First-principles data

tetragonal CuZn2AlSe4 (I-4) (temperature: 300) was studied in HSE06 hybrid DFT, where its c-axis κl at T = 300 K obtained by solving the BTE at the HSE06 level equals 7.52 W/mK.
Within HSE06 hybrid DFT, Cd3BeS4 (Pmn21) (temperature: 300) is found to have a c-axis κl at T = 300 K obtained by solving the BTE at the HSE06 level of 6.77 W/mK.
Within HSE06+D3, monoclinic HfS3 (P2_1/m) (temperature: 300) is found to have a c-axis κl at T = 300 K obtained by solving the BTE at the HSE06 level of 2.43 W/mK.
Within HSE06 hybrid DFT, monoclinic HfNF (P2_1/c) (temperature: 300) is found to have a c-axis κl at T = 300 K obtained by solving the BTE at the HSE06 level of 6.34 W/mK.
Within HSE06 hybrid DFT, monoclinic Lu2ZrO5 (C2/c) (temperature: 300) is found to have a c-axis κl at T = 300 K obtained by solving the BTE at the HSE06 level of 5.59 W/mK.
Within HSE06 hybrid DFT, rhombohedral AlSiAs (R3m) (temperature: 300) is found to have a c-axis κl at T = 300 K obtained by solving the BTE at the HSE06 level of 42.90 W/mK.
Within HSE06 hybrid DFT, tetragonal Li2MgF4 (P4_122) (temperature: 300) is found to have a c-axis κl at T = 300 K obtained by solving the BTE at the HSE06 level of 3.99 W/mK.
In the lab, CuGaS2 (I-42d) shows a thermal conductivity of 9.3 W/(m K) (295 K). chalcopyrite CuGaS2 (temperature: 300) was studied in HSE06 hybrid DFT, where its c-axis κl at T = 300 K obtained by solving the BTE at the HSE06 level equals 10.15 W/mK.
Within HSE06 hybrid DFT, α-B6O (temperature: 300, grain: 1) is found to have a c-axis κl at T = 300 K obtained by solving the BTE at the HSE06 level of 217.85 W/mK.
Within HSE06 hybrid DFT, CoPtAsO6 (P312) (temperature: 300) is found to have a c-axis κl at T = 300 K obtained by solving the BTE at the HSE06 level of 32.75 W/mK.
Experiment gives AlNbO4 (C2/m) a thermal conductivity of 2 W/(m K) (polycrystal, 90.6% dense, 298 K, laser flash with DSC heat capacity). monoclinic AlNbO4 (P2/c) (temperature: 300, grain: 20) was studied in HSE06 hybrid DFT, where its c-axis κl at T = 300 K obtained by solving the BTE at the HSE06 level equals 12.63 W/mK.
tetragonal LiInTe2 (I-42d) (temperature: 300) was studied in HSE06+D3, where its c-axis κl at T = 300 K obtained by solving the BTE at the HSE06 level equals 4.50 W/mK.
tetragonal AgCuHgGeTe4 (I-4) (temperature: 300) was studied in HSE06 hybrid DFT, where its c-axis κl at T = 300 K obtained by solving the BTE at the HSE06 level equals 1.47 W/mK.
tetragonal CaCdZn2Se4 (I-42m) (temperature: 300) was studied in HSE06 hybrid DFT, where its c-axis κl at T = 300 K obtained by solving the BTE at the HSE06 level equals 3.04 W/mK.
Lu2(CN2)3 (R-3c) (temperature: 300) was studied in HSE06 hybrid DFT, where its c-axis κl at T = 300 K obtained by solving the BTE at the HSE06 level equals 5.39 W/mK.
Within HSE06 hybrid DFT, trigonal Na2GeTeO6 (P-31c) (temperature: 300) is found to have a c-axis κl at T = 300 K obtained by solving the BTE at the HSE06 level of 3.02 W/mK.